First-principles data

compound; symmetry; observed; method; formation energy from the elements [eV per atom]
spinel Cr2FeS4; Fd-3m, cubic; formation enthalpy = -566.8 kJ/mol (daubreelite, 298.15 K); DFT (LDA); -0.58
Fe2Ge3; P-4c2, tetragonal; -; DFT (LDA); -0.21
Br2LaS2Sb; P2_1/c, monoclinic; -; HSEsol; -1.49
rock-salt NaCl; Fm-3m; formation enthalpy = -411.3 kJ/mol, or -2.131 eV/atom (cubic, 298 K); B3LYP; -2.04
GeMnO3; Pbca, orthorhombic; -; hybrid DFT (HSE06); -1.85
LiMgPO4; Pnma; -; DFT (r2SCAN); -2.77
O11Pb2Se2V2; P-1, triclinic; -; BLYP; -1.62
lacunar spinel GaS8V4; F-43m, cubic; -; vdW-DF2; -1.00
delta-S3Y2; -; formation enthalpy = -1180 kJ/mol, or -2.446 eV/atom (298 K); DFT (r2SCAN); -2.40
TlTaS3; Pnma; -; HSE06, corrected for spin-orbit coupling; -0.86
AlCV2 MAX phase; P6_3/mmc, hexagonal; formation enthalpy = -188.3 kJ/mol (298 K, from measured equilibrium temperature); DFT (LDA); -0.58
Se5SnSr2; P2_12_12, orthorhombic; -; rev-vdW-DF2; -1.23
trirutile-type MgO6Ta2; -; -; DFT (PBE); -2.86
Al3Pt2; P-3m1, trigonal; formation enthalpy = -0.9846 eV/atom (quoted from the de Boer and Pretorius compilations); r2SCANh; -1.16
AgGaTe2; I-42d; formation enthalpy = -119.6 kJ/mol (298 K, EMF); HSE06+D3; -0.31
AlB2-type B2Cr; -; formation enthalpy = -31 kcal/mol (C32, hexagonal); DFT (r2SCAN); -0.35
cubic F3Sc; -; formation enthalpy = -1629.2 kJ/mol (298 K); MS2; -3.97
L12 Rh3Ta; -; -; r2SCAN0; -0.88
spinel Cr2FeO4; -; formation enthalpy = -1444.7 kJ/mol, or -2.139 eV/atom (chromite, 298 K); DFT (r2SCAN); -2.16
orthorhombic B3Ni4; -; formation enthalpy = -179.1 kJ/mol, or -0.2652 eV/atom (orthorhombic, 298 K); BLYP; -0.15
B6Yb; Pm-3m, cubic; -; vdW-DF2; -0.43
barite-type O4PbS; -; formation enthalpy = -219.5 kcal/mol (single crystal, 298 K); vdW-DF2; -1.49
CeOs4P12; Im-3; -; DFT (r2SCAN); -0.71
CuRbS3Zr; Cmcm, orthorhombic; -; vdW-DF-cx; -1.37